Simulation summary

Boltzmann equation in r2SCAN+rVV10 predicts that BiInGe2Te6 (#146) (temperature: 300) has a BTE-calculated mean phonon thermal conductivity κph at 300 K using the r²SCAN functional of 1.53 W/m·K, a lowest principal lattice thermal conductivity at 300 K from the phonon Boltzmann equation with r2SCAN force constants of 0.62 W/m·K, a κL,max/κL,min at 300 K (r2SCAN, BTE) of 3.22, an average frequency-normalised phonon linewidth at 300 K (Boltzmann transport, r2SCAN) of 2.34 % and a wave-like tunneling fraction of the lattice thermal conductivity at 300 K from the Boltzmann transport equation with r2SCAN of 5.85 %. r2SCAN gives RbSbSiO5 (#33) a modulus of rigidity of 63 GPa and a Young's modulus E of 156 GPa. r2SCANh gives ZnTa2O6 (P42/mnm) a computed VBM–CBM gap of 4.3 eV. In experiments on ZnTa2O6 (Pbcn), the band gap is 4.36 eV. r2SCAN gives the (100) face of AuZn2 (#62) a surface formation energy of 0.7 J m-2. r2SCAN+U gives Na6Fe3(PO4)4 (#2) a largest site-resolved magnetic moment of 3.52 μ_B and a min(E_non-FM) − EFM of -3 meV per magnetic atom. r2SCAN predicts that boehmite (aluminium oxyhydroxide) (#36) (remark: without LO-TO splitting) has a highest phonon wavenumber at q = 0 (without LO–TO splitting) of 3370 cm^-1. In experiments on it, the highest zone-centre phonon is 3290 cm⁻¹ (boehmite, orthorhombic, powder, 300 K, FTIR). HSE06+D3 gives BF3 (P63/m) a volume per atom of 15 Å³/atom. Experimentally, BF3 (P-1) has a volume of 14.54 Å³/atom (diffraction). HSE06 predicts that Mn3GeO8 (#12) has a largest site-resolved magnetic moment of 2.56 μ_B, a μ_0M_s of 0.00 T and a min(E_non-FM) − EFM of -18 meV per magnetic atom.